Calculated properties

## Al3Sr (No. 63)
r²SCAN results
mean atomic volume: 24.1 Å^3/atom

## Cl4CuGa (No. 112)
r2SCAN+D4 results
mean atomic volume: 24.0 Å^3/atom
experiment: volume = 24.90 Å³/atom (288 K, diffraction)

## TiTaO4 (Cmm2)
PBEsol results
mean atomic volume: 11.1 Å^3/atom

## InSb-I
r²SCAN results
mean atomic volume: 35.2 Å^3/atom
experiment: volume = 34.12 Å³/atom (diffraction)

## AlCoO3 (No. 148)
r²SCAN results
mean atomic volume: 8.5 Å^3/atom

## AlCs4GaSb2Te2 (No. 5)
r²SCAN results
mean atomic volume: 44.3 Å^3/atom

## IrLuPt2Si (No. 99)
PBEsol results
mean atomic volume: 17.0 Å^3/atom

## S3SrTa (No. 62)
PBEsol results
mean atomic volume: 20.2 Å^3/atom

## CaFe2Na3O12P3 (No. 63)
r2SCAN+U results
mean atomic volume: 11.5 Å^3/atom

## AlCuLiMn (No. 216)
r²SCAN results
mean atomic volume: 13.3 Å^3/atom

## CaV2O4 (I41/a)
r2SCAN+U results
mean atomic volume: 11.7 Å^3/atom
experiment: CaV2O4 (Pnma): volume = 10.54 Å³/atom (diffraction)

## BiInNa (No. 129)
r2SCAN+rVV10 results
mean atomic volume: 33.4 Å^3/atom